Task: estimate the GGA-PBEsol result for ZnBe2N2 [P-3m1].
Answer: magnetic moment per atom 0.00 μ_B/atom

Q: What does r2SCAN+rVV10 give for Rb3AgAu2Bi2 [C2/m, #12]?
A: The volume per atom is 33.2 Å^3/atom.

Task: estimate the HSE06 result for tetragonal TlSe [I4/mcm].
Answer: calculated energy band gap 0.72 eV
Experimentally, it has a band gap of 0.74 eV (298 K).

Task: estimate the r2SCANh result for half-Heusler LiCdAs [F-43m, #216].
Answer: volume per atom 20.5 Å^3/atom

Task: estimate the r²SCAN result for YbAs2O4Cl [Pnc2, #30] (remark: the magnetic order is undecided).
Answer: magnetic moment per atom 0.12 μ_B/atom

Task: estimate the HSEsol result for Na2ThS3 [R-3, #148].
Answer: calculated energy band gap 3.85 eV

Q: What does r2SCAN+rVV10 give for monoclinic K2SnBr6?
A: The ΔEf is -1.36 eV atom⁻¹.
In experiments on K2SnBr6 (P21/c), the formation enthalpy is -1214 kJ/mol (at 298 K, by solution calorimetry).

Task: estimate the HSE06 result for Mo3Se2I2 [P1, #1].
Answer: calculated direct band gap 1.98 eV

Task: estimate the HSEsol result for Ba5Al16S29 [P1].
Answer: calculated energy band gap 3.65 eV

Task: estimate the DD-r2SCANH with spin-orbit coupling result for Cs2AgBiF6 [Fm-3m, #225].
Answer: excess of the smallest direct bandgap over the fundamental bandgap at the DD-r2SCANH level 0.55 eV

Task: estimate the r²SCAN result for BiThO2F3 [P21/m].
Answer: mass per unit volume 7.82 g/cm^3, ΔE vs. competing phases 49 meV atom⁻¹ and cohesive energy 5.63 eV atom⁻¹

Task: estimate the r²SCAN result for ScPtAl [P-6m2, #187].
Answer: ΔEf -1.04 eV atom⁻¹

Q: What does GGA-PBEsol give for Sm5NiBi3 [P6_3/mcm, #193]?
A: The volume per atom is 26.9 Å^3/atom.

Q: What does r2SCAN+rVV10 give for C2H4O3Se [P-1, #2]?
A: The volume per atom is 10.3 Å^3/atom.

Task: estimate the r²SCAN result for WRe [Pm-3m, #221].
Answer: modulus of rigidity 154 GPa and modulus of elasticity 403 GPa

Task: estimate the GW (G0W0@r2SCAN) result for Cs5IBr4 [C2/m] (start: r²SCAN).
Answer: calculated energy band gap 6.91 eV

Q: What does HSE06 give for Sr2NiH2O2 [I4/mmm]?
A: The Heyd–Scuseria–Ernzerhof (HSE06) energy gap Eg is 3.00 eV.

Task: estimate the r2SCAN+rVV10 result for Ba3CuO2F4 [P2_1/m, #11].
Answer: ΔEf -3.16 eV atom⁻¹

Task: estimate the r²SCAN result for Cs2KRuF6 [Fm-3m, #225].
Answer: mass per unit volume 4.59 g/cm^3, ΔE vs. competing phases -25 meV atom⁻¹ and cohesive energy 4.04 eV atom⁻¹

Q: What does HSE06+D3 give for PbBiO2Cl [I4mm, #107]?
A: The ΔEf is -1.31 eV atom⁻¹.

Task: estimate the r²SCAN result for K2Zn2W3O12 [C2].
Answer: magnetic moment per atom 0.00 μ_B/atom

Q: What does r2SCAN0 give for NaLiCl2 [I4_1/amd, #141]?
A: The calculated direct band gap is 8.19 eV, the mass per unit volume is 2.16 g/cm^3 and the ΔE vs. competing phases is 21 meV atom⁻¹.

Q: What does r²SCAN give for La2PtO2 [P-3m1, #164]?
A: The ε_elec from r2SCAN is 7.66.

Q: What does r²SCAN give for Ga4AlAs5 [I-4m2, #119]?
A: The magnetic moment per atom is 0.00 μ_B/atom.

Task: estimate the vdW-DF-cx result for PtSnBr8 [P2, #3].
Answer: calculated energy band gap 1.05 eV

Task: estimate the r²SCAN result for CsCdTl3 [P4/mmm].
Answer: magnetic moment per atom 0.00 μ_B/atom

Q: What does r²SCAN give for BeIn2S4 [Fd-3m, #227]?
A: The mass per unit volume is 4.39 g/cm^3, the ΔE vs. competing phases is 89 meV atom⁻¹ and the cohesive energy is 3.72 eV atom⁻¹.

Q: What does r²SCAN give for U5Ga3N [P6_3/mcm, #193] (no spin)?
A: The ΔEf is -0.18 eV atom⁻¹.

Task: estimate the r2SCAN+U result for NiAlBO4 [Imma, #74].
Answer: ΔEf -2.31 eV atom⁻¹

Q: What does r²SCAN give for CaBeGe [P4/nmm]?
A: The modulus of rigidity is 48.2 GPa and the modulus of elasticity is 115 GPa.

Q: What does r2SCAN+rVV10 give for RbCd2Zn2Sb3 [P63/mmc]?
A: The bulk modulus B0 is 35 GPa.

Q: What does HSEsol give for RbAgPdCl6 [R3]?
A: The calculated direct band gap is 1.66 eV, the mass per unit volume is 3.66 g/cm^3 and the ΔE vs. competing phases is 77 meV atom⁻¹.